Simulation summary

| crystal | symmetry | method | volume [Å³ per atom] | experimental value |
|---|---|---|---|---|
| RbTa2AsS2 | P63/mmc | r²SCAN+rVV10 | 20 | - |
| U3Si | Pm-3m | DFT-PBE | 19 | volume = 20.52 Å³/atom (diffraction) |
| lithium hexafluoroplumbate(IV) | R-3 | r²SCAN+rVV10 | 12 | - |
| LaCoBN | P4/nmm | DFT (r2SCAN) | 13 | - |
| LiCe3N3Te2 | R3m | r²SCAN+rVV10 | 20 | - |
| HoThAl4 | P6/mmm | DFT (r2SCAN) | 22 | - |
| LaErAl4 | P-3m1 | DFT (r2SCAN) | 21 | - |
| CaCu2Si | P63/mmc | DFT (r2SCAN) | 18 | - |
| YPtSi | Pnma | DFT (r2SCAN) | 19 | - |
| GeO(SO4) | C2/c | DFT (r2SCAN) | 11 | - |
| TbThAl6 | P-6m2 | DFT (r2SCAN) | 20 | - |
| B2 YRh | Pm-3m | DFT-PBE | 20 | volume = 19.77 Å³/atom (diffraction) |